compound, space group, functional, average volume per atom [Å3/atom], experiment
Zn16Ge15BiSb31Po, P1, HSEsol, 28.3, -
CaCeSc4Nb6O24, P-1, DFT-r2SCAN, 12.1, -
La8Ta6SiTeO32, P1, r2SCANh, 13.3, -
Ga7Te10, R32, r2SCAN+rVV10, 31.4, volume = 31.10 Å³/atom (diffraction)
Ba3Y4O9, R3, DFT-HSE06, 16.9, -
BiScO4, P-1, r2SCAN+rVV10, 12.6, -
beryllium telluride, F-43m, r2SCAN+rVV10, 22.6, -
KNb8P4Se8, P-6m2, r2SCAN+rVV10, 22.6, -
La2CoCuGe2N2, P-4m2, DFT-PBEsol, 15.8, -
NaCdInI2Br2, Pnma, DFT-r2SCAN, 39.8, -
spinel cadmium gallate, -, DFT-r2SCAN, 11.4, -
Ba2CdAs2, Pmmn, DFT-r2SCAN, 32.9, "Ba2CdAs2 (Cmc21): volume = 32.18 Å³/atom (150 K, diffraction)"
NaLa10Ni2Ru8Si8O, Amm2, DFT-r2SCAN, 22.2, -
delafossite copper gallium oxide, R-3m, DFT-r2SCAN, 10.9, volume = 11.32 Å³/atom (diffraction)
HfTa3Ni2, Fmm2, DFT-r2SCAN, 15.9, -
Ca2Sc2O5, R-3m, r2SCAN+rVV10, 12.1, -
MgAl2Te4, R-3m, rev-vdW-DF2, 31.2, -
Tl3InO6, R3, DFT-HSE06, 13.8, -
Mn2FeO5, Cmcm, DFT-r2SCAN, 10.8, -
CaRhO3, P21/m, DFT-r2SCAN, 11.2, -
Sc5Pt26Te10, P2/m, DFT-r2SCAN, 22.3, -
Mo2CoGa3, P4132, DFT-r2SCAN, 13.6, -
(As4SeS2)(As4S3)2, P-1, r2SCAN+D4, 27.3, -
Bi3GaMo2O12, P-4, DFT-r2SCAN, 14.1, -